Simulation summary

monoclinic LuTaO4 [P2/c, monoclinic] / DD-RSH-CAM (remark: doubtful: the step to a band edge, which was taken from another method's bands, may not hold here) / calculated band gap 7.24 eV
orthorhombic ZrRuFeSi [Imm2, orthorhombic] / HISS / calculated band gap 2.14 eV
orthorhombic InGa2AlAs4 [Amm2, orthorhombic] / DSH / calculated band gap 1.41 eV
monoclinic CaGe4O9 [C2, monoclinic] / HISS / calculated band gap 6.50 eV
rhombohedral Li3AgCl4 [R3m, rhombohedral], (0001) biaxial strain, ε = +2% / evGW@r²SCAN / calculated band gap 5.98 eV
trigonal ordered Mg0.125Cd0.875Te [P3m1, trigonal] / HSE / calculated band gap 1.75 eV
monoclinic YSc2AlInN5 [Cm, monoclinic] / WC / calculated band gap 0.94 eV
orthorhombic Pb3CdSn2S6 [Amm2, orthorhombic] / HSE / calculated band gap 0.46 eV
YVO4 [Cmcm] / GGA-PBEsol / calculated band gap 3.23 eV [measured: YVO4 (I41/amd): band gap 3.7 eV (phosphor host, Eu activated)]
rhombohedral ordered HgSe0.8Te0.2 [R3m, rhombohedral], uniaxial strain ε = -1.2% along [0001] / TM / calculated band gap 0.00 eV
Li2O [Fm-3m] / DSH / calculated band gap 8.96 eV [measured: optical gap 6.6 eV (optical absorption)]
tetragonal Na2PoI6 [I4/m, tetragonal] / PBEsol0 / calculated band gap 3.14 eV
triclinic SeOF2 [P1, triclinic] / B3LYP / calculated band gap 5.34 eV
tetragonal AgPt [P4/nmm, tetragonal], 4:4 superlattice / HSE / calculated band gap 0.00 eV
rhombohedral Mg3CdSTe3 [R3m, rhombohedral] / B3LYP / calculated band gap 2.74 eV
tetragonal ordered Mg0.4Zn0.6Te [I-4m2, tetragonal], uniaxial strain ∥ [110]: +1.5%, transverse dimensions constant / r²SCAN / calculated band gap 1.97 eV
trigonal Na6OTe2 [P-3m1, trigonal] / HSE / calculated band gap 2.26 eV
In5As2Sb3 [R3m], +1.5% biaxial strain in the (11-20) plane / optB88-vdW / calculated band gap 0.00 eV [measured: unstrained InAs0.4Sb0.6 (alloy, F-43m): optical gap 0.1 eV (298 K, approximate composition of gap minimum; may be raised by Moss-Burstein shift, optical absorption)]
monoclinic AgAlSO5 [C2/c, monoclinic] / DD-RSH-CAM / calculated band gap 6.76 eV
normal spinel Mg2TiO4 [Fd-3m, cubic] / GGA-PBEsol / calculated band gap 4.50 eV
orthorhombic YRh2GaBC [Fmm2, orthorhombic] / r²SCAN / calculated band gap 0.00 eV
tetragonal AgCuSc2Se4 [I-42m, tetragonal], uniaxial strain ∥ [001]: +1.5%, transverse dimensions constant / HSE / calculated band gap 2.34 eV
CaCu2AlS4 [I-42m], on the lattice of CaAg2AlS4 / v2-sregTM / calculated band gap 0.00 eV
hexagonal CsY2TlSe4 [P-6m2, hexagonal] / GGA-PBEsol / calculated band gap 1.35 eV
β-cristobalite AlPO4 [F-43m, cubic] / GW (G0W0@HSE06) / calculated band gap 9.25 eV [measured: AlPO4 (phase not stated): optical gap 8.1 eV]
VWSi2C4 [P3m1], on the lattice of NbWSi2C4 / PBEsol+DMFT / calculated band gap 0.00 eV
rhombohedral TlIO3 [R3m, rhombohedral] / HSE / calculated band gap 4.07 eV
orthorhombic Ag2ScF5 [Immm, orthorhombic], at 6 GPa / N12 / calculated band gap 1.90 eV
monoclinic K3GeSe3 [C2/m, monoclinic], (010) biaxial strain, ε = -2.4% / optB86b-vdW / calculated band gap 1.96 eV
orthorhombic BaAgZnAl2 [Imm2, orthorhombic] / HSE / calculated band gap 0.00 eV
zinc-blende ZnS [F-43m], -1% biaxial strain in the (110) plane / DD-PBE0 / calculated band gap 3.41 eV [measured: unstrained ZnS (zinc blende, F-43m): band gap 3.7 eV]
BeSn4SSe4 [R3m], on the lattice of BeZn4SSe4 / r²SCAN / calculated band gap 0.00 eV